| compound | symmetry | system | functional | volume per atom [Å³/atom] | experiment |
|---|---|---|---|---|---|
| TiPdAu₆ intermetallic | C2/m, No. 12 | uniaxial strain ∥ [100]: -2% | EAM (force field) | 16.9 | - |
| Co₂Pd₆Ni intermetallic | Fmmm, No. 69 | - | GGA-PBEsol | 13.3 | - |
| cobalt(II) selenide | P4₂/mmc, No. 131 | - | r²SCAN | 17.2 | CoSe (P63/mmc): volume 15.12 Å³/atom (diffraction) |
| triiron aluminide | Fm3̄m, No. 225 | uniaxial strain ∥ [110]: +1.5% | PET-OMat-S (machine-learned potential) | 11.8 | - |
| Rb₂KCu₃Bi₂ intermetallic | R3̄m, No. 166 | - | r²SCAN | 31.7 | - |
| manganese gallium germanide (Mn₆GaGe) | P4/mmm, No. 123 | - | PET-OMat-S (machine-learned potential) | 12.2 | - |
| In2O | Fd-3m | - | GGA-PBEsol | 59.5 | - |
| ordered ZnSe₀.₈Te₀.₂ | P3m1, No. 156 | - | Stillinger-Weber (force field) | 24.0 | - |
| TiAl2 | Cmmm | at 4.5 GPa | CHGNet 0.3.0 (machine-learned potential) | 15.3 | TiAl2 (Cmmm) at ambient pressure: volume 16.09 Å³/atom (diffraction) |
| MgZnGaAl₂ intermetallic | I4mm, No. 107 | - | PET-OMAD-S (machine-learned potential) | 18.0 | - |
| CrPS₃ | C2/m, No. 12 | - | DFT-LDA | 17.3 | - |
| AgAu2AsTe4 | I-42m | - | SG4 | 30.0 | - |